Computed values

| Formula | Symmetry | Theory | Result | experiment |
|---|---|---|---|---|
| BaVSe3 | Cmc21, no. 36 | r2SCAN+rVV10 | density of electronic states at εF 0.043 per eV per atom | - |
| Ba4SrPt | Cmcm | r2SCAN | plasma frequency ωp 1.79 eV; root-mean-square Fermi velocity 3.11 ×10⁵ m/s; ρ·λ 50.1 ×10⁻¹⁶ Ω m²; smallest intraband plasma frequency 1.17 eV; maximum plasma energy ħω_p 2.09 eV; ρλ product along the best axis 39.0 ×10⁻¹⁶ Ω m² | - |
| Sr2PtO4 | Cmce, no. 64 | r2SCAN | energy offset between the first and second valence bands 0.35 eV | - |
| InPS4 | I-4, no. 82 | r2SCAN | volume per atom 25.0 A^3/atom | volume 23.87 Å³/atom (diffraction) |
| Ca2Ni3GaAs4 | P-4m2, no. 115 | r2SCAN | per-atom electron population of the occupied Ni(3d) states 8.9; mean energy of the filled nickel 3d states measured from the Fermi level -2.09 eV; per-atom electron population of the occupied Ga(4s) states 1.2; mean energy of the filled gallium 4s states measured from the Fermi level -7.68 eV; per-atom electron population of the occupied Ga(4p) states 2.2; per-atom electron population of the occupied As(4s) states 1.7 | - |
| LiFeP3O9 | P212121, no. 19 | r2SCAN+U | mean atoms-in-molecules (AIM) basin volume for Li 3.1 Å³; mean atoms-in-molecules (AIM) basin volume for Fe 9.6 Å³; mean atoms-in-molecules (AIM) basin volume for P 2.9 Å³; mean atoms-in-molecules (AIM) basin volume for O 15.2 Å³ | - |
| Pt4Sn5 | P63/mmc, no. 194 | r2SCAN | R(450 nm) 57 %; R(550 nm) 54 %; R(633 nm) 53 %; R(650 nm) 54 % | - |
| AgCd2(PO4)2 | P-1 | r2SCAN | spacing between the uppermost valence band and the next one of like spin 0.67 eV | - |